Simulation summary

compound	space group	system	method	volume [Å^3/atom]	measured
HfTa	R-3m, No. 166	-	PBEsol	19.7	-
4H-Si	-	-	MEAM (force field)	20.1	Si (Fd-3m): volume 20.02 Å³/atom (298 K, diffraction)
PdNiGeSi	Pmn2_1, No. 31	-	PBE	14.5	-
Sc5InN6	C2/m, No. 12	+0.5% (100) biaxial strain	PBEsol	11.5	-